Computed values

crystal, symmetry, system, functional, remark, atomic volume [Å³/atom], measured
ZrO2, P42/nmc, +3% biaxial strain in the (110) plane, rigid-ion Morse (force field), doubtful, 11.6, unstrained ZrO2 (P42/nmc): volume 11.13 Å³/atom (diffraction)